## hexagonal LiO, (0001) in-plane biaxial strain of -0.75%
r2SCAN meta-GGA results
volume: 8.1 Å³/atom
experimental value: unstrained LiO (P63/mmc): volume 8.37 Å³/atom (diffraction)

## CoFeB in Fmmm, No. 69
DFT (PBE) results
lattice constant a: 4.191 Å
lattice constant b: 7.057 Å
lattice constant c: 7.184 Å
density: 7.852 g/cm³
mean distance to the nearest neighbour: 2.132 Å

## AgRu in R-3m, No. 166, at the lattice parameters of CoAg
DFT (PBEsol) results
density of states within about 0.2 eV of the Fermi level: 1.127 states/eV per atom
mean Fermi velocity: 4.187 10⁵ m/s

## BaSrCa2Ti4O12 in I4/mmm, +1% biaxial strain in the (001) plane
CHGNet 0.3.0 (machine-learned potential) results
energy relative to the unstrained cell: 2.407 meV/atom
mean in-plane stress, positive in tension: 3.011 GPa